tetragonal Cu2MoTe4 in I-42m, gap: HSE06, wavelength: 589, thickness: 500 by r2SCAN with independent particles and HSE06's gap → independent-particle electronic dielectric constant 11.80
orthorhombic SnS in Pnma by r2SCAN with independent particles and G0W0's gap → independent-particle electronic dielectric constant 14.22, polarization anisotropy of the absorption onset 0.30 eV, theoretical maximum solar cell efficiency for a film 500 nm thick 24.9 %, absorption coefficient at 1064 nm 0.00 per μm [experiment: electronic permittivity = 14 (single crystal, along c, 300 K, oscillator fit to polarised far-infrared reflectivity)]
orthorhombic SbSeBr in Pnma by r2SCAN+rVV10 with independent particles and HSE06's gap → independent-particle electronic dielectric constant 8.91, polarization anisotropy of the absorption onset 0.21 eV, theoretical maximum solar cell efficiency for a film 500 nm thick 14.6 %, absorption coefficient at 589 nm 0.00 per μm
rhombohedral Na3TlF6 in R3, gap: own, wavelength: 589, thickness: 500 by r2SCAN with independent particles and r2SCAN's gap → independent-particle electronic dielectric constant 2.22
SbI2Cl in Immm, gap: HSE06, wavelength: 589, thickness: 500 by r2SCAN with independent particles and HSE06's gap → independent-particle electronic dielectric constant 8.20
triclinic ThTe2BrCl in P-1 by an independent-particle absorption spectrum (r2SCAN+D4, shifted to HSE06's gap) → independent-particle electronic dielectric constant 7.09, independent-particle birefringence Δn in the long-wavelength limit 0.954, long-wavelength refractive index (IPA) 2.66, calculated offset of the absorption edge above E_g 1.07 eV
triclinic Tc3O8F5 in P-1 by r2SCAN+rVV10 with independent particles and HSE06's gap → independent-particle electronic dielectric constant 4.96, constringence 12.5, polarization anisotropy of the absorption onset 0.15 eV, theoretical maximum solar cell efficiency for a film 500 nm thick 0.8 %, absorption coefficient at 589 nm 0.00 per μm
monoclinic Ag2Mo2O7 in P2_1/c by r2SCAN with independent particles and HSE06's gap → independent-particle electronic dielectric constant 5.51, constringence 12.0, polarization anisotropy of the absorption onset 0.06 eV, theoretical maximum solar cell efficiency for a film 500 nm thick 2.6 %, absorption coefficient at 589 nm 0.00 per μm
hexagonal Rb2Te in P6_3/mmc by r2SCAN with independent particles and HSE06's gap → independent-particle electronic dielectric constant 4.17, polarization anisotropy of the absorption onset 0.51 eV, theoretical maximum solar cell efficiency for a film 500 nm thick 12.2 %, absorption coefficient at 589 nm 0.00 per μm
MgTeCl6 in P-31m by r2SCAN+rVV10 with independent particles and G0W0's gap → independent-particle electronic dielectric constant 3.45, constringence 28.8, polarization anisotropy of the absorption onset 0.03 eV, theoretical maximum solar cell efficiency for a film 500 nm thick 0.0 %, absorption coefficient at 230 nm 0.00 per μm
MgBe2Cl6 in C2, gap: HSE06, wavelength: 589, thickness: 500 by r2SCAN+rVV10 with independent particles and HSE06's gap → independent-particle electronic dielectric constant 2.83
K2PoI6 in Fm-3m by r2SCAN+rVV10 with independent particles and r2SCAN+rVV10's gap → independent-particle electronic dielectric constant 6.15, polarization anisotropy of the absorption onset 0.00 eV
hexagonal NaNbO2 in P6_3/mmc by r2SCAN+rVV10 with independent particles and HSE06's gap → independent-particle electronic dielectric constant 7.09, polarization anisotropy of the absorption onset 0.31 eV, theoretical maximum solar cell efficiency for a film 500 nm thick 9.5 %, absorption coefficient at 589 nm 0.00 per μm
Na3Hg6Sn4F23 in C2 by r2SCAN with independent particles and HSE06's gap → independent-particle electronic dielectric constant 3.11, polarization anisotropy of the absorption onset 0.12 eV, theoretical maximum solar cell efficiency for a film 500 nm thick 1.9 %, absorption coefficient at 589 nm 0.00 per μm
trigonal KNaTeO3 in P-3 by an independent-particle absorption spectrum (r2SCAN, shifted to HSE06's gap) → independent-particle electronic dielectric constant 3.14, constringence 27.3, polarization anisotropy of the absorption onset 0.44 eV, calculated offset of the absorption edge above E_g 0.13 eV
hexagonal GaO in P6_3/mmc by r2SCAN+rVV10 with independent particles and HSE06's gap → independent-particle electronic dielectric constant 4.79, polarization anisotropy of the absorption onset 1.55 eV, theoretical maximum solar cell efficiency for a film 500 nm thick 12.7 %, absorption coefficient at 589 nm 0.00 per μm